DFT results

* GdNi₂B₂C in I4/mmm, tetragonal: PBEsol net magnetic moment 1.2 μB per atom [lab value: saturation moment per atom = 1.2 μB (single crystal, in a saturating field, 1.5 K, extraction magnetometry)]
* ScMnFe₂Co₂ in Imm2, orthorhombic: GAM density of states within about 0.4 eV of the Fermi level 0.678 states/eV per atom, spin polarisation near the Fermi level -54.94 %, largest spin moment on one atom 3.767 μB, energy of mixing from ScMnFe4 and ScMnCo4 in the F-43m structure -68.98 meV/atom